Computed values

According to r2SCAN, the copper zirconium oxide Cu₆ZrO₈ (Fm3̄m, No. 225) has a bulk modulus of 150 GPa. At the r2SCAN level, intermetallic Zr₂Co₃Ga (P6₃/mmc, No. 194) shows a bulk modulus of 144 GPa. According to r²SCAN+rVV10, the barium gallium iodide BaGa₂I₆ (P4₂/m, No. 84) has a bulk modulus of 7 GPa. At the r2SCAN level, Ba2LaTaO6 (C2/m) shows a bulk modulus of 132 GPa. According to r²SCAN+rVV10, the iron niobium oxide FeNbO₄ (C2/m, No. 12) has a bulk modulus of 181 GPa. According to r²SCAN+U, güggenite (Cu₂MgO₃) has a bulk modulus of 112 GPa. At the r2SCAN level, the hafnium indium boride Hf₂InB (P6₃/mmc, No. 194) shows a bulk modulus of 109 GPa. At the r²SCAN+U+rVV10 level, the hafnium vanadium oxide Hf₄VO₈ (C2/m, No. 12) shows a bulk modulus of 137 GPa. At the r²SCAN+rVV10 level, the holmium tin selenide Ho₄SnSe₃ (I4/mmm, No. 139) shows a bulk modulus of 81 GPa. At the r2SCAN level, the magnesium vanadium oxide MgV₃O₆ (C2/m, No. 12) shows a bulk modulus of 189 GPa. According to r²SCAN+rVV10, Au2Sn3 (Pnma) has a bulk modulus of 78 GPa. At the r2SCAN level, intermetallic FeRh₃Al₄ (P4/mmm, No. 123) shows a bulk modulus of 190 GPa. According to r²SCAN+rVV10, LiSn4Te5 (C2/m) has a bulk modulus of 42 GPa. According to r2SCAN, CrB (Cmcm) has a bulk modulus of 284 GPa. Measurements on it find a bulk modulus of 269 GPa (powder, X-ray diffraction under hydrostatic compression). At the r2SCAN level, In7V8WO32 (C2/m) shows a bulk modulus of 89 GPa. At the r²SCAN+rVV10 level, Sb₂AsSe₂ (C2/m, No. 12) shows a bulk modulus of 12 GPa. According to r2SCAN, BaZrTeO6 (P-31c) has a bulk modulus of 89 GPa. According to r2SCAN, the copper hafnium zirconium oxide CuHf₇Zr₈O₃₂ (I4̄2m, No. 121) has a bulk modulus of 209 GPa. At the r2SCAN level, Zr₃AsN (Cmcm, No. 63) shows a bulk modulus of 170 GPa. According to PBEsol, the lutetium osmium boride LuOs₃B₂ (P6/mmm, No. 191) has a bulk modulus of 282 GPa. According to r²SCAN+rVV10, B1 LaP has a bulk modulus of 78 GPa. When LaP (Fm-3m) is measured, the bulk modulus is 67 GPa. According to r²SCAN+rVV10, the cesium copper oxide CsCu₃O₂ (P3̄m1, No. 164) has a bulk modulus of 24 GPa. According to r²SCAN+rVV10, the cesium bismuth antimonide Cs₂BiSb₂ (Fmmm, No. 69) has a bulk modulus of 10 GPa. According to r²SCAN+rVV10, WSb₃C₈N₈H₂₀F₂₄ (P1, No. 1) has a bulk modulus of 19 GPa. At the r2SCAN level, double perovskite Ca₂MnReO₆ (P2₁/c, No. 14) shows a bulk modulus of 130 GPa. According to r2SCAN, the lithium manganese oxide Li₃MnO₃ (P4₂/mnm, No. 136) has a bulk modulus of 87 GPa. At the r2SCAN level, intermetallic GdTaRu₂ (P4/mmm, No. 123) shows a bulk modulus of 170 GPa. At the r²SCAN+rVV10 level, Mg3ZnS4 (Pmn21) shows a bulk modulus of 65 GPa. According to r2SCAN, Ag₂CdSnTe₂Se₂ (Fmm2, No. 42) has a bulk modulus of 45 GPa. According to r²SCAN+U, the magnesium nickel oxide MgNi₄O₈ (R3̄m, No. 166) has a bulk modulus of 118 GPa. At the r²SCAN+rVV10 level, In₄Se₃S₂ (P3m1, No. 156) shows a bulk modulus of 32 GPa. At the r2SCAN level, the barium zirconium tungsten fluoride Ba₂Zr₃WF₂₀ (P1, No. 1) shows a bulk modulus of 42 GPa.